{"compound": "GeBrF₃", "space_group": "No. 36", "system": "at 3 GPa", "method": "r²SCAN+D3(BJ)", "calculated E_gap [eV]": 4.16}
{"compound": "RhCo₃Ag₂", "space_group": "No. 38", "method": "HISS", "calculated E_gap [eV]": 0.00}
{"compound": "C₈H₇ClO₂Ru", "space_group": "No. 2", "system": "at 4 GPa", "method": "r²SCAN+D3(BJ)", "calculated E_gap [eV]": 2.73}
{"compound": "barium dititanate", "space_group": "No. 62", "system": "+1.6% uniaxial strain along [010], other dimensions held", "experimental value": "unstrained BaTi2O5 (C2): band gap 3.4 eV (single crystal, optical absorption edge)", "method": "B1WC", "calculated E_gap [eV]": 4.26}
{"compound": "magnesium orthovanadate", "space_group": "No. 166", "experimental value": "Mg3V2O8 (Cmce): optical gap 3.85 eV (fundamental absorption boundary, optical absorption)", "method": "DFT-HSE06", "calculated E_gap [eV]": 4.74}
{"compound": "Bi₃RuMn₂O₉", "space_group": "No. 12", "method": "BLYP", "calculated E_gap [eV]": 0.00}
{"compound": "Hf₂SnSe₆", "space_group": "No. 12", "system": "+1.8% shear strain between [010] and [100]", "method": "B3PW91", "calculated E_gap [eV]": 1.30}
{"compound": "R-Nb2O5", "space_group": "C2/m", "system": "+2.4% uniaxial strain along [001], other dimensions held", "experimental value": "unstrained Nb2O5 (amorphous): band gap 3.4 eV", "method": "DFT-HSE06", "calculated E_gap [eV]": 4.02}
{"compound": "Ag₂CdSiS₃Te", "space_group": "No. 6", "method": "TASK", "calculated E_gap [eV]": 1.64}
{"compound": "ordered Hf₀.₇₅Ti₀.₂₅O₂", "space_group": "No. 166", "system": "at 16 GPa", "method": "DFT-PBEsol", "calculated E_gap [eV]": 2.05}
{"compound": "C₅H₇N₁₁O₆", "space_group": "No. 2", "system": "at 1 GPa", "method": "DFT (LDA)", "calculated E_gap [eV]": 1.51}
{"compound": "ordered Zn₀.₅Hg₀.₅S₀.₅Se₀.₅", "space_group": "No. 156", "method": "DFT (LDA)", "remark": "doubtful: the gap is so narrow that the bands may be crossed or inverted", "calculated E_gap [eV]": 0.14}
{"compound": "CoPtSi₂", "space_group": "No. 26", "method": "HISS", "calculated E_gap [eV]": 0.00}
{"compound": "SrB2PbO6", "space_group": "R-3", "system": "+3% biaxial strain in the (0001) plane", "method": "r²SCANh", "calculated E_gap [eV]": 3.31}
{"compound": "ordered GeSe₀.₅Te₀.₅", "space_group": "No. 8", "system": "+3% biaxial strain in the (001) plane", "method": "DFT (LDA)", "remark": "doubtful: the gap is so narrow that the bands may be crossed or inverted", "calculated E_gap [eV]": 0.07}
{"compound": "CeMgPO", "space_group": "No. 166", "method": "BEEF-vdW", "calculated E_gap [eV]": 0.00}